PBEsol predicts that the (010) monoclinic AlGa3As4 surface (Cm, #8) (d_slab = 10.2 Å) has an ionization potential (IP) of 5.2 eV.
In the lab, MoS2 (2H monolayer, P63/mmc) shows an ionisation energy of 6.02 eV (monolayer, UPS). LDA gives a 2D form of 3R-molybdenum disulfide (1-layer-thick film) an ionization potential (IP) of 6.2 eV.
PBEsol gives Pb_Ga in a sheet of GaAlTe2 (20% Pb doping) an ionization potential (IP) of 4.3 eV.
LDA predicts that a 2D form of tetragonal SnPbO2 (P4mm, #99) (2 ML) (remark: doubtful) has an ionization potential (IP) of 5.5 eV.
PBEsol gives the (11-20) surface of rhombohedral Bi (R-3m) (6.8 Å film) an ionization potential (IP) of 4.5 eV.
PBE+D3(BJ) gives a 2D form of monoclinic BiSbSeTe2 (C2/m, #12) (3 ML) an ionization potential (IP) of 4.8 eV.
PBE predicts that a sheet of WMo3S8 (Cm) (2 layers) (remark: doubtful) has an ionization potential (IP) of 5.3 eV.
PBEsol predicts that the (11-20) surface of w-BN (P63mc) (12.7 Å film) has an ionization potential (IP) of 6.7 eV.
HSE06@PBE gives a sheet of Mo2SSe3 (Cm) (2 layers) (remark: doubtful) an ionization potential (IP) of 5.0 eV.
Experiment gives TiO2 (P42/mnm) an ionisation energy of 7.67 eV (single crystal, (110) face, UPS work function plus XPS valence-band edge). HSE06 predicts that the (110) face of titanium dioxide(B) (C2/m, #12) (d_slab = 10.6 Å) has an ionization potential (IP) of 8.3 eV.
r2SCAN+D4 gives the (11-20) rhombohedral Ga5P3As2 surface (R3m, #160) (d_slab = 5.9 Å) an ionization potential (IP) of 5.5 eV.
PBEsol predicts that the (001) surface of perovskite BaZrS3 (Pnma) (6.9 Å film) has an ionization potential (IP) of 6.0 eV.